LiAgCl2 [No. 166] by HSE03 => theoretical E_g^dir 4.250 eV
InAl2BP4 [P3m1], (11-20) surface, 9.4 Å film by PBEsol+D3 => ionization potential 5.0 eV
ordered K2Na2OI0.5Cl1.5 [No. 38] by MACE-MPA-0 (machine-learned potential) => heat of formation -1.5 eV per atom
ordered Si0.5Ge0.5O2 [No. 30], neutral Si vacancy, 24 atoms/cell by r²SCAN => net spin magnetisation per cell 4 μB, maximum atom-resolved spin moment 0.613 μB
ZnReTaMg [No. 216], Cr-on-Re substitution, on 1 of 8 sublattice sites by GGA-PBEsol => ΔE_sub 1.1 eV
SiO2 (110) [No. 82], 6.2 Å thick by GGA-PBE => ionization potential 8.0 eV; vs experiment: SiO2 (amorphous): ionisation energy = 9.4 eV
ordered PbS0.5Se0.5 [No. 129] by GGA-PBEsol => theoretical bandgap 0.2 eV; vs experiment: PbS0.5Se0.5 (alloy, Fm-3m): band gap = 0.33 eV (300 K)
1T-TaS2 [P-3m1], sheet, 5 layers by rVV10 => work function φ 5.2 eV; vs experiment: TaS2 (P-3m1): work function = 5.2 eV
beta-Si3N4 (0001), 4.4 Å thick by PET-OMAD-S+D3(BJ) (machine-learned potential) => surface energy 3.3 J/m2; vs experiment: Si3N4 (phase not stated): mean surface energy = 1.8 J/m² (powder, clean, not oxidised)
ordered W0.5Mo0.5Ru3 [No. 187] by LAK => average DOS within approximately ±0.4 eV of the Fermi level 0.967 states/eV per atom
A15 SnZr3, Ge-on-Sn substitution, on 1 of 8 sublattice sites by GGA-PBEsol => ΔE_sub 0.1 eV
CrAgSe2 (11-20) [No. 160], 5.6 Å thick by GGA-PBE => surface energy 0.5 J/m2
PtCoMo2Si8 [No. 10] by DFT-LDA => theoretical bandgap 0.0 eV
Sn2SiGe7C10 [C2] by GFN1-xTB (tight binding) => theoretical bandgap 2.4 eV
ordered Sn0.75Ge0.25C [No. 6] by PET-OMat-S (machine-learned potential) => heat of formation 0.7 eV per atom
B2 AuMg (110) [No. 221], 16.1 Å thick by PET-OMAD-S (machine-learned potential) => surface energy 0.9 J/m2
Sn2S3Se [P-1], neutral Se interstitial, 24-atom cell by PBE+D3(BJ) => largest atomic shift in the host crystal 2.063 angstrom
Ru2YP2 [No. 139] by GGA-PBEsol => heat of formation -1.1 eV per atom
SnGe2S3Se3 [P31m] by PBE+D3(BJ) => volume per atom 22 A^3/atom
huanzalaite (WMgO4), (001)-oriented surface, 5.0 Å thick by GGA-PBE => theoretical bandgap 4.4 eV; vs experiment: WMgO4 (P2/c): optical gap = 4.17 eV (at an unstated temperature, by ultraviolet–visible spectroscopy, on a sample made by solid-state reaction)
ordered Sn0.1Si0.9 [No. 8], neutral Si vacancy (site 5 of 9), 30 atoms/cell by HSEsol (remark: doubtful: the moment doesn't fit the electron count, so bands are partly filled on this k-mesh) => theoretical E_gap (HOMO-LUMO) 0.000 eV, net spin magnetisation per cell 1 μB, maximum atom-resolved spin moment 0.108 μB
GeIn2Te4, Cl-on-Te substitution (6-fold site) in a sheet, with 6.25% chlorine by DFT-LDA => average DOS within approximately ±0.4 eV of the Fermi level 0.249 states/eV per atom
ZnPb2O3 [No. 99] by rev-vdW-DF2 (remark: doubtful) => unit-cell parameter c 13.41 angstrom
ordered BiBr0.5ICl1.5, nanosheet by PBE+D3(BJ) (remark: doubtful) => conduction band minimum below the vacuum level 4.2 eV